Calculated properties

Compound  Symmetry  Case  Theory  Remark  Computed band gap [eV]  measured
KNa4I5  Immm  (100) surface, 9.2 Å film  HSE12  -  4.5  -
Mg4PtCu  I422  -  HSE12s  -  0.0  -
Fe₂Pt₂PdNi  #8  -  PBEsol  -  0.0  -
ordered Cd₀.₈Hg₀.₂S₀.₈Te₀.₂  #8  (010) surface plane, 6.3 Å thick film  HISS  -  2.7  -
ordered Ba₂Si₀.₅Ge₀.₅O₄  #6  -  r2SCAN  -  4.9  -
Ir₃Sn₄  #166  (10-11) surface plane, 7.1 Å thick film  HISS  -  0.0  -
ZnCN2  I-42d  (110) surface, 15.5 Å film  HISS  -  5.1  bulk ZnCN2 (I-42d): band gap = 4.32 eV (indirect gap)
K₂BrClF₂  #42  -  AM05  -  2.4  -
Pt₃Zn₂  -  (0001)-oriented slab, t_film ≈ 11 Å, surface ∥ parent {111}_cubic  HSE06  -  0.0  -
PuRh3  Pm-3m  (111) surface, 6.8 Å film  HSE06  -  0.0  bulk PuRh3 (AuCu3 type, Pm-3m): band gap = 0 eV (metallic, no gap)
RhPt₄  #166  (10-11) surface plane, 7.1 Å thick film  HSE06  -  0.0  -
NaCa₃Bi₂H  #71  (010) surface plane, 9.4 Å thick film  r2SCAN  -  0.8  -
PtPd₂Al  #140  (101) surface plane, 4.4 Å thick film  LDA  -  0.0  -
ordered HfS₀.₅Se₁.₅  #31  2D form, 3-layer stack  mTASK  -  1.5  bulk HfS0.5Se1.5 (alloy, P-3m1): band gap = 1.35 eV (300 K, optical absorption edge)
Au₄Si  #121  -  HSEsol  -  0.0  -
VCrMnSi  #216  (110) surface plane, 6.0 Å thick film  PBEsol  doubtful  0.0  -